Calculated properties

With PBEsol, we obtain for tetragonal Y2CuS4 in I4/mmm an E_form of -1.37 eV/atom. Calculations on monoclinic TaSbO5 in Pm (under biaxial strain of +1.6% in the (100) plane) with LDA yield a computed smallest valence-to-conduction band gap at the same k-point of 1.856 eV. With GW (G₀W₀@PBE), we obtain for hexagonal HCdSeCl in P63mc a computed band-gap energy of 3.05 eV. With WC, we obtain for hexagonal SnVS4 in P-6m2 an electronic density of states near the Fermi level (within about 0.2 eV) of 0.503 states/eV per atom, a spin polarisation in the vicinity of the Fermi level of -48.56 % and a highest spin moment of any atom of 0.542 μ_B. With PBE, we obtain for trigonal AlBN2 in P3m1 (under biaxial strain of -1.6% in the (0001) plane) a volume of 8.2 A^3/atom. With GLLB-SC, we obtain for 1:2 ordered perovskite barium magnesium niobate (external pressure of 10 GPa) a hole conductivity effective mass (directional harmonic mean) of 1.441 mₑ. With LDA (VWN), we obtain for hexagonal Mn6IrPd in P-6m2 (+0.8% uniaxial strain parallel to [0001]) an electronic density of states near the Fermi level (within about 0.2 eV) of 0.777 states/eV per atom. Calculations on a 2D form of GST124 (-0.75% in-plane biaxial strain) with PBEsol yield a strain energy per atom of 0.974 meV atom⁻¹ and an average in-plane stress (tensile positive) of -0.919 N/m. With LDA, we obtain for trigonal WMoS3Te in P3m1 (under biaxial strain of +1% in the (0001) plane) an effective mass of electrons of 0.40 mₑ. With LDA, we obtain for monoclinic TaMoS4 in Cm (under biaxial strain of -1.5% in the (100) plane) a computed band-gap energy of 0.00 eV. Calculations on cubic zinc oxide in F-43m (+3% uniaxial strain parallel to [111]) with Tersoff (force field) yield a volume of 11.9 A^3/atom. Experimentally, unstrained ZnO (P63mc) has a volume of 11.80 Å³/atom (diffraction). With MS2, we obtain for orthorhombic InAl2P3 in Pmm2 (under biaxial strain of -3.6% in the (010) plane) a strain energy per atom of 30.74 meV atom⁻¹ and an average in-plane stress (tensile positive) of -6.257 GPa. With PBEsol, we obtain for WMoO6 in Cmcm (-1.5% biaxial strain in the (001) plane) a lattice constant a of 7.398 Å, a cell length b of 7.824 Å, a length of lattice vector c of 7.510 Å, a D_calc of 5.742 g cm⁻³, a maximum distance from Mo to its first-shell neighbors of 1.905 Å and an out-of-plane strain ε_⊥ for the (001) orientation of 0.559 %. With HSE06@PBE, we obtain for zinc-blende ZnS in F-43m (external pressure of 6 GPa) a computed band-gap energy of 3.53 eV. Experiment gives ZnS (zincblende, F-43m) at ambient pressure a band gap of 3.8 eV (direct). Calculations on tetragonal MoTaW2 in P4/mmm with LDA yield an electronic density of states near the Fermi level (within about 0.2 eV) of 0.377 states/eV per atom and a mean Fermi speed of 8.168 10⁵ m/s. Calculations on a 2D form of platinum ditelluride with PBEsol yield a computed band-gap energy of 0.71 eV.